Na₂OsBr₆ [P2₁/c] by r²SCAN+rVV10 → m*_h (7° off [101̄]) 3.2 m_e, m*_h (27° off [101]) 12 m_e
TlSe-type TlInS₂ by r²SCAN+rVV10 → effective mass of holes in the a–b plane 0.43 m_e, m*_h,∥c 1.9 m_e
ZnNiSnO(PO4)2 [Pnma] by r²SCAN+U → hole effective mass along the b axis 1.2 m_e, hole effective mass along a 21 m_e
Rb(NH₃)₂F [C2/c] by r²SCAN → m*_h (10° off [101̄]) 1.8 m_e, hole effective mass along the b axis 5.7 m_e, m*_h (17° off [101]) 6.7 m_e
Cs₄YAc₃O₈ [R3̄m] by r²SCAN → effective mass of holes in the a–b plane 1.2 m_e, m*_h,∥c 2.1 m_e
CsRb(BH₄)₂ [P3̄m1] by r²SCAN → effective mass of holes in the a–b plane 5.9 m_e, m*_h,∥c 10 m_e
AlGeF5 [Immm] by r²SCAN → hole effective mass along a 1.2 m_e, hole effective mass along the b axis 20 m_e
C₁₂H₂₁ClO₃Sn₂ [P1̄] by r²SCAN+rVV10 → m_h* (18° from b) 18 m_e, hole mass 13° off the a-axis 48 m_e
Tl2BaCeSe4 [P2/m] by r²SCAN+rVV10 → effective mass of holes along c* 0.48 m_e, hole effective mass along the b axis 0.67 m_e, hole effective mass along a 1.5 m_e
SbClF₃ [Pm] by r²SCAN+rVV10 → hole eff. mass (12° from c) 0.56 m_e, hole effective mass along the b axis 7.5 m_e, effective hole mass along a direction tilted 12° from the normal to the b–c plane 9.3 m_e
Al₂(AsO₄)(OH)₃ [C2/m] by r²SCAN → hole effective mass along the b axis 1.8 m_e, hole mass 15° off the a-axis 3.8 m_e, effective mass of holes at 15° to the ab-plane normal 21 m_e
Al₂O₃ [C2/c] by r²SCAN → hole effective mass along the b axis 2.5 m_e, m*_h (15° off [101]) 3.4 m_e, m*_h (17° off [101̄]) 5.0 m_e
CeHg2Co3F12 [C2/m] by r²SCAN+U → hole effective mass along the b axis 3.0 m_e, hole effective mass along a 10 m_e
4H-ZnS [P6₃mc] by r²SCAN → effective mass of holes in the a–b plane 1.0 m_e, m*_h,∥c 1.3 m_e; vs experiment: ZnS (phase not stated): hole mass 1.4 m_e (along c); ZnS (α, P63mc): hole mass 0.5 m_e (in the basal plane)
Sc₆TcO₁₂ [R3̄] by r²SCAN → effective mass of holes in the a–b plane 33 m_e, m*_h,∥c 36 m_e
2H-MoS₂ [P6₃/mmc] by r²SCAN+rVV10 → effective mass of holes in the a–b plane 0.70 m_e, m*_h,∥c 0.88 m_e; vs experiment: hole mass 0.8 m_e (2H, in the basal plane, 20 K, ARPES)